When Bi_Sr in orthorhombic strontium peroxide in Cmcm (substitution level 1/12) is calculated with r²SCAN, the calculated maximum bandgap in the neighbourhood of the Fermi energy is 1.200 eV and the calculated electronic gap between occupied and empty levels is 1.200 eV.

When tetragonal Mg5PbNb2Ir8 in P4/mmm (large pair separation) is calculated with PBEsol (remark: doubtful), the pair binding energy (negative = bound) is 0.695 eV.

We ran r²SCAN on the (10-10) surface of trigonal Ni2AgIn in P-3m1 (slab thickness = 5.8 Å) and found that its E_surf is 1.38 J/m2.

When an isolated sheet of trigonal PdSeS in P3m1 (3-layer) is calculated with r2SCAN-L (remark: doubtful), the work function φ is 4.89 eV.

We ran PBEsol+DMFT on rhombohedral MnPdS2 in R-3m and found that its calculated E_g is 0.00 eV.

We ran r²SCAN on the (10-10) surface of rhombohedral Ti5Si in R32 (slab thickness = 7.2 Å) and found that its DOS near E_F (about ±0.2 eV) is 1.211 states/eV per atom.

When the (100) surface of tetragonal Co4Ni5 in I4/mmm (slab thickness = 7.4 Å) is calculated with MEAM (force field), the E_surf is 2.00 J/m2.

We ran HSEsol+SOC on the (001) surface of cubic LaIrGe in P213 (slab thickness = 9.7 Å) and found that its DOS near E_F (about ±0.2 eV) is 0.460 states/eV per atom.

We ran MACE-MPA-0 (machine-learned potential) on monoclinic NaMnSi2O6 in C2/c and found that its mean atomic volume is 11.1 Å^3/atom. In experiments on it, the volume is 10.60 Å³/atom (diffraction).

We ran MGGAC on Zr_Au in cubic Nb3Au in Pm-3n (with 12.5% zirconium) and found that its DOS near E_F (about ±0.4 eV) is 1.093 states/eV per atom.

When neutral V_Cr in rhombohedral ZnB2CrO6 in R-3 (40-atom cell, chemical potentials of the pure elements) is calculated with r²SCAN, the formation energy is 11.73 eV.

When the (001) surface of orthorhombic Ti5Co6Cu in Immm (slab thickness = 18.1 Å) is calculated with r²SCAN, the average nearest-neighbor distance is 2.446 Å, the z_max − z_min of the slab's atomic positions is 16.54 Å and the minimum nearest-neighbour distance is 2.303 Å.

When hexagonal BaSrAu4 in P6/mmm is calculated with rMS-RPBEl, the DOS near E_F (about ±0.4 eV) is 0.351 states/eV per atom.

We ran AM05 on chalcopyrite ZnSnAs2 in I-42d and found that its calculated electronic gap between occupied and empty levels is 0.029 eV.

When 2H-SnS2 in P-3m1 is calculated with r2SCAN+D3(BJ), the a-axis lattice constant is 3.658 Å and the lattice parameter c is 5.945 Å. Experimentally, SnS2 (P-3m1) has a = 3.65, c = 5.89 Å (CdI2 type).

When Ba_K in trigonal KNaPH in P3m1 (substitution level 1/18) is calculated with PBEsol (remark: doubtful), the total magnetic moment per cell is 0.241 μ_B and the largest on-site spin moment is 0.006 μ_B.

We ran r2SCAN+rVV10 on Zn_Al in monoclinic La2FeAlO6 in C2/m (substitution level 1/4) (remark: not the ground state) and found that its calculated maximum bandgap in the neighbourhood of the Fermi energy is 0.455 eV and its calculated electronic gap between occupied and empty levels is 0.000 eV.

When neutral U_Pt (next to 3 Al and 6 U) in hexagonal UPtAl in P-62m (supercell size: 27 atoms) is calculated with PBEsol, the mean outward relaxation of the nearest neighbours around the defect is -0.107 Å and the largest atomic shift in the host crystal is 0.320 Å.

When Ni substituting for Ir (site 1 of 2) in Y2Ir4RhB4 in Fmmm (1 in 12) is calculated with PBEsol, the DOS near E_F (about ±0.4 eV) is 0.339 states/eV per atom.

We ran HSE06 on a (110) surface slab of Ta3W (≈9 Å thick, W → Mo substitution at the outermost W sites) and found that its calculated E_g is 0.00 eV.

When the (11-20) surface of ZnCN2 in R-3m (9.7 Å film) is calculated with HSE06, the ionisation energy is 6.25 eV.

When Tl2ZnSnS4 in C2 is calculated with PBEsol, the directionally averaged hole effective mass (harmonic mean) is 0.655 m₀.

When neutral V_Al (next to 8 Al, 3 Nb and 1 Ti) in monoclinic TiNbWAl9 in Cm (supercell size: 36 atoms) is calculated with r²SCAN, the mean outward relaxation of the nearest neighbours around the defect is -0.053 Å and the largest atomic shift in the host crystal is 0.143 Å.

When La4HF3Cl8 in Imm2 is calculated with DD-r2SCANH+SOC, the calculated E_g is 7.02 eV.